Q: What does rev-vdW-DF2 give for monoclinic Ge₈S₂Se₅Te (space group Pm, #6) (+2% [100] uniaxial strain)?
A: The theoretical band gap is 0.72 eV.

Q: What does DFT (r2SCAN) give for Sn3GeSi2N8 (space group Pm) (+1.5% biaxial strain in the (100) plane, other dimensions held)?
A: The electron effective mass is 0.25 mₑ.

Task: estimate the PET-OMAD-S (machine-learned potential) result for tetragonal NbTaC₂ (space group P4/mmm, #123).
Answer: C44 100.3 GPa, νH 0.289, longitudinal wave speed cL in a polycrystal 6.525 km/s, aggregate shear-wave velocity VS 3.556 km/s and Debye temperature ΘD from the average sound velocity 531.3 K

Q: What does DFT (PBE) give for monoclinic Mn₃NiCu₂Al₆ (space group P2/m, #10) (at 3 GPa)?
A: The lattice parameter a is 7.117 angstrom, the unit cell dimension b is 2.783 angstrom, the c lattice constant is 8.362 angstrom, the calculated density is 5.585 g/cc, the mean nearest-neighbor separation is 2.538 angstrom and the smallest first-neighbour distance of copper is 2.563 angstrom.

Task: estimate the DFT (PBE) result for orthorhombic Mn₂Co₃Ni₃ (space group Pmm2, #25).
Answer: net spin moment 0.88 μ_B/atom

Q: What does DFT (r2SCAN) give for C15 HfZn2 (space group Fd-3m)?
A: The density of states N(E) averaged over approximately EF ± 0.2 eV is 1.087 states/eV per atom, the Voigt–Reuss–Hill shear modulus is 67.50 GPa, the VRH-averaged elastic modulus E is 171.1 GPa, the C11 is 211.0 GPa, the C12 is 78.38 GPa and the C44 is 68.30 GPa.

Measurements on LiTaO3 (R3c) find a shear modulus of 92.02 GPa (trigonal, 298 K, Hill average of measured adiabatic single-crystal elastic constants), a Young's modulus of 200 GPa (approximate value), a C11 of 233 GPa (single crystal, 298 K, constant field), a C12 of 47 GPa (single crystal, 298 K, constant field) and a C13 of 81.1 GPa (single crystal, 298 K, constant electric field).
Q: What does DFT (PBEsol) give for LiNbO3-type lithium tantalate?
A: The Voigt–Reuss–Hill shear modulus is 91.49 GPa, the VRH-averaged elastic modulus E is 222.9 GPa, the C11 is 236.2 GPa, the C12 is 51.69 GPa and the C13 is 86.23 GPa.

Task: estimate the DFT (PBE) result for rhombohedral Mg₂HfGeO₆ (space group R3, #146) (remark: doubtful).
Answer: direction-averaged hole mass mh (harmonic mean) 1.721 mₑ

In experiments on CeNiSn (Pnma) at ambient pressure, the volume is 21.77 Å³/atom (diffraction).
Task: estimate the DFT (PBEsol) result for hexagonal CeNiSn (space group P6₃/mmc, #194) (at 0.5 GPa).
Answer: cell volume per atom 21.0 Å³/atom

Q: What does PW91 give for B2 ScRu?
A: The density of states N(E) averaged over approximately EF ± 0.2 eV is 0.913 states/eV per atom and the average Fermi velocity is 5.252 10⁵ m/s.

Experiment gives unstrained InP (cubic, F-43m) a static permittivity of 12.35 (constant stress).
Task: estimate the DFT (r2SCAN) result for wurtzite indium(III) phosphide (space group P6₃mc, #186) (-1% [0001] uniaxial strain) (remark: doubtful).
Answer: static εr 12.1

Q: What does MS2 give for B2 TaRu (space group Pm-3m, #221)?
A: The formation enthalpy is -0.28 eV per atom.

Q: What does DFT (PBEsol) give for orthorhombic Ga₂BP₃ (space group Imm2, #44) ((001) biaxial strain, ε∥ = +3%, ε⊥ = 0)?
A: The softest optical mode frequency at q = 0 (negative if unstable) is 107.8 cm-1.

As measured, Fe (Fm-3m) has a volume of 11.58 Å³/atom (diffraction).
Q: What does CHGNet 0.3.0 (machine-learned potential) give for fcc Fe (space group Fm-3m) (remark: not the ground state)?
A: The cell volume per atom is 10.7 Å³/atom.

Q: What does DFT (LDA) give for ilmenite sodium antimonate (space group R-3, #148) (remark: doubtful)?
A: The direction-averaged hole mass mh (harmonic mean) is 4.524 mₑ.

Task: estimate the hybrid DFT (HSE06) result for tetragonal SrCaHf₂O₆ (space group I-42m, #121) (in the SrCaTi₂O₆ lattice).
Answer: theoretical minimum direct band gap 6.104 eV

Q: What does DFT (PBEsol) give for YScNb2O8 (space group P2)?
A: The direction-averaged hole mass mh (harmonic mean) is 2.286 mₑ.

Task: estimate the DFT (r2SCAN) result for hexagonal TaNbCN (space group P-6, #174).
Answer: formation enthalpy -0.84 eV per atom

Q: What does DFT (PBEsol) give for Fe3PtNi4 (space group P4/mmm) (+1% uniaxial strain along [001], other dimensions held)?
A: The density of states N(E) averaged over approximately EF ± 0.2 eV is 0.752 states/eV per atom, the spin polarization ratio near the Fermi energy is -54.83 %, the largest local magnetic moment (spin contribution) is 2.806 μB, the strain energy Es is 0.964 meV atom⁻¹ and the stress along the uniaxial loading direction (positive for tension) is 2.941 GPa.

Task: estimate the DFT (LDA) result for monoclinic GaAl₃N₄ (space group Pm, #6) (biaxial ε∥ = +2%, (010) plane).
Answer: direction-averaged hole mass mh (harmonic mean) 0.642 mₑ

Q: What does DFT (PBE) give for a sheet of W3S4Se2 (remark: doubtful)?
A: The ionization energy is 5.76 eV.

Task: estimate the DFT (PBEsol) result for tetragonal barium iron tantalate (space group P4/mmm, #123) (in the Ba₂ScTaO₆ lattice).
Answer: net spin moment 0.42 μ_B/atom

Q: What does DFT (PBE) give for orthorhombic CaZn₂PBi (space group Pmmm, #47)?
A: The density of states N(E) averaged over approximately EF ± 0.2 eV is 0.201 states/eV per atom.

Task: estimate the DFT (PBEsol) result for hexagonal Ge₃Si (space group P-6m2, #187).
Answer: Voigt–Reuss–Hill shear modulus 49.48 GPa, VRH-averaged elastic modulus E 121.9 GPa, C11 146.3 GPa, C12 48.18 GPa, C13 31.18 GPa and C33 167.8 GPa